Computed values

Calculations on Sc<sub>3</sub>CoB<sub>2</sub>C<sub>2</sub> in Imm2, no. 44 with PET-OMat-S (machine-learned potential) yield a volume of 12 Å³/atom.
With PBE, we obtain for HfZr<sub>2</sub>TiO<sub>8</sub> in P2, no. 3 a calculated band gap of 2.9 eV.
In experiments on Cd (P63/mmc), the C33 is 51.4 GPa (hcp, single crystal), the C44 is 20.4 GPa (single crystal, 298 K), the longitudinal speed of sound is 2.8 km/s, the transverse speed of sound is 1.5 km/s (polycrystal, 293 K) and the Debye temperature is 209 K (compiled low-temperature limit). Calculations on hcp Cd with PBEsol yield an elastic constant C33 of 49.24 GPa, an elastic constant C44 of 12.55 GPa, a longitudinal speed of sound in a polycrystal of 3.061 km/s, a transverse speed of sound in a polycrystal of 1.525 km/s and an elastic Debye temperature of 184.1 K.
Calculations on MgGeO2 in Amm2 with MACE-MPA-0 (machine-learned potential) yield a volume of 13 Å³/atom.